{"compound": "TiCo2Al", "space_group": "P4/mmm", "method": "rSCAN", "net magnetization [μ_B/atom]": 0.25, "experiment": "TiCo2Al (Fm-3m): saturation moment per atom 0.1875 μB (5 K, SQUID magnetometry)"}